DFT results

At the PET-MAD-S 1.6 (machine-learned potential) level, BiTe (space group R-3m) (+0.75% biaxial strain in the (0001) plane) (remark: doubtful: it relaxed to a cell whose proportions differ from the given one's by over 8%) shows a volume of 33.6 Å³/atom. In the lab, unstrained BiTe (P-3m1) shows a volume of 33.89 Å³/atom (diffraction).

At the DFT (PBE) level, MnFePtNi5 (space group Pmmm) shows a volume of 12.0 Å³/atom.

According to MACE-MPA-0+D3(BJ) (machine-learned potential), Na2Si2O5 (space group P4/mmm) (+0.5% biaxial strain in the (100) plane) has a volume of 9.7 Å³/atom. When unstrained Na2Si2O5 (P21/c) is measured, the volume is 13.09 Å³/atom (diffraction).

According to WC, silver plumbite (space group C2/c, #15) has a volume of 17.3 Å³/atom. In the lab, it shows a volume of 17.34 Å³/atom (diffraction).

At the PET-OMAD-S+D3(BJ) (machine-learned potential) level, beta-AgI (space group P63mc) shows a volume of 32.3 Å³/atom. When it is measured, the volume is 34.03 Å³/atom (diffraction).

At the r2SCAN meta-GGA level, the Mo-Ag compound MoAg (space group Pm-3m, #221) shows a volume of 16.4 Å³/atom.

According to DFT (PBE), the Ta-W compound Ta2W3 (space group C2/m, #12) has a volume of 16.7 Å³/atom.

According to PET-OMAD-S (machine-learned potential), NbN (space group P63mc) has a volume of 12.8 Å³/atom. Experimentally, NbN (Fm-3m) has a volume of 10.57 Å³/atom (diffraction).

According to PET-OMat-S (machine-learned potential), the Au-Co-Sn compound AuCoSn2 (space group Pmma, #51) has a volume of 20.2 Å³/atom.

According to DFT (PBE), the ruthenium vanadium oxide RuVO4 (space group Cmmm, #65) has a volume of 10.2 Å³/atom.

At the PET-OMAD-S (machine-learned potential) level, the magnesium zinc oxide MgZn3O4 (space group R3m, #160) (-1.5% biaxial strain in the (10-10) plane) shows a volume of 11.7 Å³/atom.

According to CHGNet 0.3.0 (machine-learned potential), rhombohedral perovskite potassium niobate has a volume of 13.7 Å³/atom. Experiment gives KNbO3 (P4mm) a volume of 12.98 Å³/atom (diffraction).

At the DFT (PBE) level, RbGeBr2I (space group P4/mmm, #123) shows a volume of 36.9 Å³/atom.

At the r2SCAN+rVV10 level, HfSSe (space group C2/m, #12) shows a volume of 23.9 Å³/atom.

At the PET-OMat-S (machine-learned potential) level, NaCl-type sodium hydride shows a volume of 14.1 Å³/atom. As measured, it has a volume of 14.53 Å³/atom (diffraction).

At the DFT (PBE) level, titanium dioxide(B) (at 4 GPa) shows a volume of 11.9 Å³/atom. Experiment gives TiO2 (P42/mnm) at ambient pressure a volume of 10.38 Å³/atom (diffraction).

According to PET-OMat-S (machine-learned potential), the tin iron niobium oxide Sn2FeNbO6 (space group P4/mmm, #123) has a volume of 13.1 Å³/atom.

According to PET-OMAD-S (machine-learned potential), the sodium bismuth selenide Na3BiSe4 (space group I-43m, #217) has a volume of 25.4 Å³/atom.

According to rVV10, FeVP2S6 (space group C2, #5) (+1% biaxial strain in the (001) plane) has a volume of 19.8 Å³/atom.

According to DFT (PBE), Ga4N3P (space group P3m1, #156) (-4.5% biaxial strain in the (10-10) plane) has a volume of 13.0 Å³/atom.

At the DFT (PBEsol) level, Ti2V2Mn2FeCo (space group P4mm) (+2% uniaxial strain along [001]) shows a volume of 12.1 Å³/atom.

At the r2SCAN meta-GGA level, Cd3Se2Te (space group Cmc21) (-1.2% uniaxial strain along [100]) shows a volume of 30.8 Å³/atom.

According to DFT (PBEsol), Ca3H2I4 (space group I4/mmm, #139) has a volume of 37.7 Å³/atom.

According to optB88-vdW, MoSi2-type Ti2Pd (space group I4/mmm) has a volume of 16.1 Å³/atom. In experiments on it, the volume is 16.00 Å³/atom (diffraction).

According to DFT (PBEsol), SnGeSi5C5 (space group Cm) (+1% biaxial strain in the (001) plane) has a volume of 17.0 Å³/atom.

At the PET-OMAD-S (machine-learned potential) level, beta-gallium oxide (space group C2/m, #12) (-1% biaxial strain in the (100) plane) shows a volume of 10.5 Å³/atom. Measurements on unstrained Ga2O3 (C2/m) find a volume of 10.44 Å³/atom (273 K, diffraction).

At the EAM (force field) level, the Co-Ni-Ag compound Co3Ni4Ag (space group P2/m, #10) shows a volume of 11.9 Å³/atom.

At the PET-OMat-S (machine-learned potential) level, titanium monosilicide (space group Cmmm, #65) (+1.5% biaxial strain in the (001) plane) shows a volume of 14.8 Å³/atom.

According to PET-OMat-S (machine-learned potential), GaInSbAs (space group R3m, #160) has a volume of 30.0 Å³/atom.

At the DFT (PBE) level, cubic Laves phase Al2Lu (-0.75% biaxial strain in the (001) plane) shows a volume of 19.2 Å³/atom.

At the DFT (PBE) level, Hf3TiO8 (space group I-42m) (+2.4% uniaxial strain along [110]) shows a volume of 11.1 Å³/atom.

At the rigid-ion Morse (force field) level, GeSiO4 (space group Cmmm, #65) (+2% biaxial strain in the (001) plane) shows a volume of 9.1 Å³/atom.